First-principles data

BaCrSO (P2_1/m, #11) by DFT-PBEsol → volume 18.7 Å³ per atom
PtSiS (Pca21) by r²SCAN-L → volume 16.6 Å³ per atom
FeGa2S4 (P-3m1, #164) by r²SCAN+rVV10 → volume 18.6 Å³ per atom; vs observed: volume 19.91 Å³/atom (diffraction)
PbSe2 (Pnnm, #58) by SevenNet-0 (machine-learned potential) → volume 32.7 Å³ per atom
ordered Hf0.5Ti0.5Nb4 (Cmmm, #65), +4.5% (010) biaxial strain by HSE03 → volume 18.7 Å³ per atom
Ti4N3 (Cmmm) by DFT-PBEsol → volume 10.5 Å³ per atom
GaAlS3 (Cmc2_1, #36) by DFT (LDA) → volume 18.8 Å³ per atom
ordered Ga0.25Al0.75P0.5As0.5 (R3m, #160) by N12 → volume 21.0 Å³ per atom
Hf3S2Se2Te2 (P3m1), -2.25% biaxial strain in the (0001) plane by r²SCAN+D3(BJ) → volume 25.1 Å³ per atom
ReMo3Se8 (P-6m2, #187) by r²SCAN+D3(BJ) → volume 20.4 Å³ per atom
HfSnPtSe6 (R3), +2.4% biaxial strain in the (0001) plane by HSE06+D3(BJ) → volume 23.7 Å³ per atom
YNi3Cu2 (P6/mmm) by DFT-PBEsol → volume 13.4 Å³ per atom
RuRh2Al3 (P4/mmm, #123) by MS-PBEl → volume 13.3 Å³ per atom
IrPTe (P213) by PET-OMat-S (machine-learned potential) → volume 18.8 Å³ per atom
Ga7P3As3Sb (R3m, #160) by DFT-PBEsol → volume 22.3 Å³ per atom
Li2LaAlO4 (I-42m, #121), +1.6% (110) biaxial strain by MACE-MPA-0 (machine-learned potential) → volume 11.8 Å³ per atom